Calculated properties

With SG4, we obtain for W2TiMoSi4 (Pm) (remark: doubtful: it includes the strain energy of another functional's geometry) an E_form of -0.43 eV per atom.
Calculations on KMoCl6 (R-3) with PET-OMat-S (machine-learned potential) yield an E_form of -1.33 eV per atom.
Calculations on cubic antiperovskite Mg3NSb with HSE06 (remark: doubtful: it includes the strain energy of another functional's geometry) yield an E_form of -0.70 eV per atom.
Calculations on InAl3NSb3 (R3m) with PBEsol yield an E_form of -0.08 eV per atom.
Calculations on SnHfSi2O8 (Cmmm) with LDA yield an E_form of -2.90 eV per atom.
Calculations on PbCdSe2 (R3m) with AM05 (remark: doubtful: it includes the strain energy of another functional's geometry) yield an E_form of -0.44 eV per atom.
With PBEsol, we obtain for KNaNb2O6 (R3m) an E_form of -2.57 eV per atom.
With LDA, we obtain for Ti3Ir2ZnGaAl2 (Amm2) (remark: doubtful: it includes the strain energy of another functional's geometry) an E_form of -0.64 eV per atom.
Calculations on Mg2ZrLi (P4/mmm) with HSE06 (remark: doubtful: it includes the strain energy of another functional's geometry) yield an E_form of 0.03 eV per atom.
Calculations on Ti3Mo3Al2 (Pmm2) with r2SCAN+D3(BJ)+SOC yield an E_form of -0.26 eV per atom.
As measured, Ti2N (P42/mnm) has a formation enthalpy of -397.4 kJ/mol (handbook value quoted as experimental). Calculations on Ti2N (R-3m) with RPA@r2SCAN (remark: doubtful: it includes the strain energy of another functional's geometry) yield an E_form of -1.24 eV per atom.
With PET-MAD-S 1.6 (machine-learned potential), we obtain for CdTaN2 (I41/amd) an E_form of -0.32 eV per atom.
With PET-OMat-S (machine-learned potential), we obtain for AgTaWMo (Cmm2) an E_form of 0.24 eV per atom.
With PBEsol, we obtain for Ag2SOH2 (Pmn21) an E_form of -0.28 eV per atom.
Calculations on Ca2Zn2SiGe (C2/m) with LDA (remark: doubtful: it includes the strain energy of another functional's geometry) yield an E_form of -0.54 eV per atom.
With BEEF-vdW, we obtain for Mg2AlB6 (R-3m) an E_form of -0.13 eV per atom.